First-principles data

formula & space group & system & theory & remark & result & lab value \\
\hline
Al2NTi6 & Fm-3m & zirconium on the titanium site, 1 out of 24 & r2SCAN meta-GGA & doubtful: the cells may differ in a second way, such as a distortion that only some of them made, so their differences needn't come from the stated change & substitution energy 0.15 eV & - \\
AlO4W & P2_1/c & (010) surface, slab thickness = 9.0 Å & HISS & doubtful: it includes the strain energy of another functional's geometry & surface energy 1.02 J/m2 & - \\
Hf4MoPd & P4/mmm & (110) surface, slab thickness = 9.4 Å & r2SCAN meta-GGA & - & work function 4.28 eV & - \\
C3GeSi3Sn & Amm2 & (010) surface, slab thickness = 6.9 Å & HISS & - & computed band gap 0.00 eV & - \\
IrPZr2 & P2_1/m & (010) surface, slab thickness = 7.6 Å & r2SCAN meta-GGA & - & work function 3.74 eV & - \\
K7TaAs4 & Pmn21 & - & TM & - & computed widest gap near the Fermi level 1.078 eV; computed gap between filled and empty levels 1.078 eV & band gap = 1.8 eV \\
AlAu2 & - & slab cut parallel to the (110) plane, thickness ~8 Å, In replacing the outermost Al atoms & r2SCAN meta-GGA & - & density of states within about 0.2 eV of the Fermi level 0.347 states/eV per atom & - \\
CaGa6Pd4 & P-6m2 & platinum on the palladium site (9-fold site), 1 out of 12 & r2SCAN meta-GGA & - & substitution energy -0.45 eV & - \\
Ga6As5Sb & Pm & neutral As vacancy (site 2 of 5), 48-atom cell, from the pure elements & DFT (PBEsol) & - & formation energy 3.01 eV & - \\
ordered PtSe0.5S0.5 & P4_2 & - & PET-OMat-S (machine-learned potential) & - & volume 18.9 Å³/atom & - \\
BLaPdPt3 & P-31m & - & r2SCAN meta-GGA & - & lattice constant a 5.490 Å; lattice constant c 7.686 Å & - \\
AlAu3Mn2 & P4mm & - & HSE06 hybrid DFT & - & density of states within about 0.4 eV of the Fermi level 0.222 states/eV per atom; spin polarisation near the Fermi level 6.18 %; largest spin moment on one atom 4.446 μB & - \\
CdSe3Te4Zn6 & R3m & neutral tellurium-on-selenium antisite defect (site 1 of 3), supercell of 42 atoms & r2SCAN0 & - & computed widest gap near the Fermi level 2.056 eV; computed gap between filled and empty levels 2.056 eV & - \\
Ge3Si4Sn7 & P1 & - & OFR2 & - & density of states within about 0.4 eV of the Fermi level 0.174 states/eV per atom & - \\
Al4AsN2P & P3m1 & neutral missing nitrogen atom (site 2 of 2), supercell of 32 atoms & HSE06 hybrid DFT & - & density of states within about 0.4 eV of the Fermi level 0.096 states/eV per atom & - \\
Ni3W & Pm-3m & - & HSE06 hybrid DFT & - & density of states within about 0.4 eV of the Fermi level 0.587 states/eV per atom; spin polarisation near the Fermi level 76.80 %; largest spin moment on one atom 0.763 μB & - \\
La2AgCu4Ge3 & P-4m2 & - & HSE06 hybrid DFT & - & density of states within about 0.4 eV of the Fermi level 0.301 states/eV per atom & - \\
Pt2Si & I4/mmm & Ag substituting for Pt, 1 in 16 & r2SCAN meta-GGA & - & substitution energy 1.83 eV & - \\
IrLi2Na2O4 & C2/m & (001) surface, slab thickness = 12.0 Å & DFT (PBEsol) & - & ionization energy 2.59 eV & - \\
PdSe2 & Pa-3 & - & DFT-LDA & - & density of states within about 0.4 eV of the Fermi level 0.585 states/eV per atom & - \\
Fe6Ge4Mg & - & slab cut parallel to the (0001) plane, approximately 13 Å thick, indexed in the ordered unit cell, with Pb on the outermost Ge sites & DFT (PBEsol) & - & work function 4.16 eV & - \\
ordered In0.5Ga0.5N & Cc & neutral missing nitrogen atom (site 2 of 4), 32-atom cell, μ_i = μ_i(pure element) & WC & doubtful: it includes the strain energy of another functional's geometry & formation energy 3.11 eV & - \\
Mg6Y6PdPtAg2Al2 & P-6 & - & SevenNet-0 (machine-learned potential) & - & shear modulus (Hill average) 13.97 GPa; Young's modulus (Hill average) 38.47 GPa; elastic constant C11 80.59 GPa; elastic constant C12 48.75 GPa; elastic constant C13 46.49 GPa; elastic constant C33 49.41 GPa & - \\
Pb6S5Se & P-3m1 & - & DD-r2SCANH & - & computed widest gap near the Fermi level 0.944 eV; computed gap between filled and empty levels 0.944 eV & - \\